Simulation summary

We ran DFT-PBE on MgSiO₃ ilmenite (under biaxial strain of -3% in the (0001) plane) (remark: doubtful) and found that its hole mass (harmonic mean over directions) is 2.726 m_e.

We ran DFT-PBEsol on orthorhombic CoPdNiSi₆ (space group Imm2) (+0.8% [010] uniaxial strain) and found that its volume is 14 Å³ per atom.

When rhombohedral Hf₂Nb₂CrN₅ (space group R3m) is calculated with SevenNet-0 (machine-learned potential), the lowest optical phonon at the zone centre (negative if imaginary) is 55.56 cm⁻¹.

When trigonal MnHgPI (space group P3m1) is calculated with PET-OMat-S (machine-learned potential), the energy of formation is -0.1 eV per atom.

When tetragonal Ga₂PSb (space group P4̄m2) is calculated with PBE+D3(BJ), the bulk modulus is 62 GPa.

We ran DFT-PBEsol on trigonal Ga₄Al₂N₃As₃ (space group P3m1) (under biaxial strain of -2% in the (0001) plane) and found that its volume is 16 Å³ per atom.

When unstrained RuAl (Pm-3m) is measured, the volume is 13.39 Å³/atom (diffraction). We ran DFT-PBEsol on B2 RuAl (under biaxial strain of -1.5% in the (111) plane) and found that its volume is 13 Å³ per atom.

As measured, Cu2O (Pn-3m) has a C11 of 121 GPa, a C12 of 105 GPa (cuprite, simple cubic, quoted earlier experiment) and a C44 of 10.9 GPa (4 K, ultrasonic pulse echo). We ran PET-OMat-S (machine-learned potential) on Cu2O (space group Pn-3m) and found that its elastic constant C11 is 100.0 GPa, its elastic constant C12 is 111.0 GPa and its elastic constant C44 is 4.27 GPa.

We ran DFT-PBEsol on BiSb (space group R3m) (+4.5% biaxial strain in the (11-20) plane, other dimensions held) (remark: without LO-TO splitting) and found that its top optical phonon is 121 cm⁻¹.

We ran HSE06@PBE on tetragonal BaAl₂HfO₆ (space group P4/mmm) (at 6 gigapascals) and found that its theoretical smallest direct gap is 4.366 eV.

When orthorhombic YSc₂InN₄ (space group Pmmm) (under biaxial strain of +3% in the (100) plane) is calculated with vdW-DF, the theoretical smallest direct gap is 0.754 eV.

When zinc-blende HfC (space group F4̄3m) is calculated with PBE0@PBE (remark: doubtful: the step to a band edge, which was taken from another method's bands, may not hold here), the theoretical band gap is 1.5 eV.

Measurements on KCl (Fm-3m) find a static permittivity of 4.85. When sylvite (KCl) is calculated with DFT (LDA), the static permittivity is 5.

We ran DFT-PBE on orthorhombic PdIr₃GeSi (space group Pmma) (at 9 gigapascals) and found that its volume is 14 Å³ per atom.

We ran DFT-PBEsol on rhombohedral Cd₃Mn₂Te₅ (space group R3̄m) (+0.75% [112̄0] uniaxial strain) (remark: not the ground state) and found that its lattice constant c is 50.90 Å, its density is 7.116 g/cm³, its mean distance to the nearest neighbour is 2.879 Å, its shortest distance from Cd to its first shell of neighbours is 2.922 Å, its longest distance from Cd to its first shell of neighbours is 3.095 Å and its mean transverse strain is -0.212 %.

When trigonal Zr₂WMo₃N₆ (space group P3m1) is calculated with PET-OMat-S (machine-learned potential), the bulk modulus is 293 GPa.